At the DFT-PBEsol level, orthorhombic V<sub>2</sub>GeO in Cmmm shows a N(E) within ~0.2 eV of E<sub>F</sub> of 0.734 states/eV per atom. At the r2SCAN+D3(BJ) level, a sheet of In3GaTe4 shows an electron affinity (EA) of 4.11 eV. According to RPBE, zinc-blende InP in F-43m has a cell volume per atom of 27.0 Å^3/atom. Experiment gives it a volume of 25.41 Å³/atom (diffraction). According to PET-OMAD-S (machine-learned potential), tetragonal TiCoCuAl in P4mm has a cell volume per atom of 12.6 Å^3/atom. At the SCAN level, body-centered tetragonal Ga shows a cell volume per atom of 17.4 Å^3/atom. Experimentally, Ga (Cmcm) has a volume of 18.68 Å³/atom (257 K, diffraction). At the DFT-r2SCAN level, tetragonal Ba<sub>2</sub>HfZrP<sub>4</sub> in P4mm (under biaxial strain of +2% in the (001) plane) shows a calculated VBM–CBM gap of 0.00 eV. At the DFT-PBE level, LaCrGe3 in P63/mmc (spins alternating (0001) planes) shows a cell volume per atom of 19.5 Å^3/atom. In experiments on LaCrGe3 (P63/mmc), the volume is 19.20 Å³/atom (295 K, diffraction). According to DFT-r2SCAN, cubic SrTiO<sub>3</sub> in Pm-3m has a cell volume per atom of 12.0 Å^3/atom. Experimentally, it has a volume of 11.91 Å³/atom (diffraction).